{"compound": "Al2CoFe", "space_group": "Pmc21", "method": "GGA-PBE", "cell volume per atom [Å3/atom]": 12.5}
{"compound": "paraelectric ISSb", "method": "r2SCAN+D3(BJ)", "cell volume per atom [Å3/atom]": 30.1, "observed": "volume 29.73 Å³/atom (diffraction)"}
{"compound": "WMoO6", "space_group": "P4/nmm", "system": "at 10 GPa", "method": "GGA-PBE", "cell volume per atom [Å3/atom]": 13.5}
{"compound": "C5Hf2Ta3", "space_group": "C2/m", "system": "uniaxial [010] strain of -1%", "method": "GGA-PBE", "cell volume per atom [Å3/atom]": 11.6}
{"compound": "MoMn", "space_group": "R-3m", "method": "GGA-PBE", "remark": "not the ground state; doubtful", "cell volume per atom [Å3/atom]": 14.0}
{"compound": "Mg2CdPAs", "space_group": "P3m1", "system": "+1.2% biaxial strain in the (0001) plane", "method": "SevenNet-l3i5 (machine-learned potential)", "cell volume per atom [Å3/atom]": 21.5}
{"compound": "FeMn2Ni", "space_group": "P4/mmm", "system": "+0.5% (100) biaxial strain", "method": "GGA-PBE", "remark": "doubtful", "cell volume per atom [Å3/atom]": 10.6}
{"compound": "rock-salt CV", "space_group": "Fm-3m", "method": "GGA-PBE", "cell volume per atom [Å3/atom]": 9.0, "observed": "volume 9.14 Å³/atom (diffraction)"}
{"compound": "MoSiC2", "space_group": "P-4m2", "system": "+3% biaxial strain in the (001) plane", "method": "GGA-PBE", "cell volume per atom [Å3/atom]": 12.2}
{"compound": "antifluorite Be2C", "system": "uniaxial [110] strain of -1.5%", "method": "CHGNet 0.3.0 (machine-learned potential)", "cell volume per atom [Å3/atom]": 6.8, "observed": "unstrained Be2C (Fm-3m): volume 6.77 Å³/atom (diffraction)"}
{"compound": "C2InNb", "space_group": "P63mc", "system": "-3% (0001) biaxial strain", "method": "GGA-PBEsol", "cell volume per atom [Å3/atom]": 14.6}
{"compound": "Al4TeSe2S", "space_group": "P3m1", "system": "-0.8% uniaxial strain along [1-100]", "method": "PBE+D3(BJ)", "cell volume per atom [Å3/atom]": 25.0}
{"compound": "ordered Si0.5Ge0.25Sn0.25", "space_group": "P-6m2", "method": "GGA-PBEsol", "cell volume per atom [Å3/atom]": 23.9}
{"compound": "ordered Au3Ga0.5Al0.5F6", "space_group": "R-3m", "system": "at p = 5 GPa", "method": "MACE-MPA-0 (machine-learned potential)", "cell volume per atom [Å3/atom]": 13.8}
{"compound": "CaPSY", "space_group": "P4/mmm", "system": "-2.4% (100) biaxial strain", "method": "TPSS", "cell volume per atom [Å3/atom]": 22.2}
{"compound": "BCr2Mn", "space_group": "Pnma", "method": "GGA-PBE", "cell volume per atom [Å3/atom]": 10.0}
{"compound": "ordered Sn0.5Ge0.5O2", "space_group": "Imm2", "method": "r²SCAN", "cell volume per atom [Å3/atom]": 10.7}
{"compound": "PbCaTi2O6", "space_group": "P4/mmm", "system": "at 1.5 GPa", "method": "GGA-PBE", "cell volume per atom [Å3/atom]": 12.0}
{"compound": "S2Sb2Te", "space_group": "I4/mmm", "method": "PET-OMat-S (machine-learned potential)", "cell volume per atom [Å3/atom]": 25.9}
{"compound": "ordered Hf0.75Zr0.25N", "space_group": "Cmmm", "method": "PET-MAD-S 1.6 (machine-learned potential)", "cell volume per atom [Å3/atom]": 11.8}
{"compound": "hexagonal close-packed Lu", "system": "at p = 2 GPa", "method": "SevenNet-0 (machine-learned potential)", "cell volume per atom [Å3/atom]": 28.4, "observed": "Lu (P63/mmc) at ambient pressure: volume 29.50 Å³/atom (diffraction)"}
{"compound": "NbP", "space_group": "I41md", "system": "+2% (001) biaxial strain", "method": "GGA-PBE", "cell volume per atom [Å3/atom]": 16.3}
{"compound": "antifluorite Rb2S", "space_group": "Fm-3m", "method": "GGA-PBE", "cell volume per atom [Å3/atom]": 40.3, "observed": "volume 37.31 Å³/atom (diffraction)"}
{"compound": "AgCo3", "space_group": "Pmmm", "method": "GGA-PBEsol", "cell volume per atom [Å3/atom]": 12.1}
{"compound": "Co3GeIrSi3", "space_group": "R3", "method": "PET-OMat-S (machine-learned potential)", "cell volume per atom [Å3/atom]": 12.0}
{"compound": "CoZnO2", "space_group": "P3m1", "system": "no spin", "method": "r²SCAN", "cell volume per atom [Å3/atom]": 10.9}
{"compound": "AlB2-type MgB2", "space_group": "P6/mmm", "method": "GGA-PBE", "cell volume per atom [Å3/atom]": 9.6, "observed": "volume 9.68 Å³/atom (diffraction)"}
{"compound": "FeTeSe", "space_group": "Pmn21", "system": "+1.5% uniaxial strain along [010]", "method": "GGA-PBEsol", "cell volume per atom [Å3/atom]": 18.3}
{"compound": "In8P3As2Sb3", "space_group": "Pm", "system": "+1.5% biaxial strain in the (100) plane", "method": "GGA-PBEsol", "cell volume per atom [Å3/atom]": 30.0}
{"compound": "ordered GaAs0.6Sb0.4", "space_group": "R3m", "system": "+2.4% (11-20) biaxial strain", "method": "PET-OMat-S (machine-learned potential)", "cell volume per atom [Å3/atom]": 27.2}
{"compound": "Hf3N5TiV", "space_group": "Imm2", "system": "uniaxial [010] strain of +2%", "method": "PET-MAD-S 1.6 (machine-learned potential)", "cell volume per atom [Å3/atom]": 10.9}
{"compound": "zinc-blende AsGa", "method": "PBE+D3(BJ)", "cell volume per atom [Å3/atom]": 23.1, "observed": "volume 22.59 Å³/atom (diffraction)"}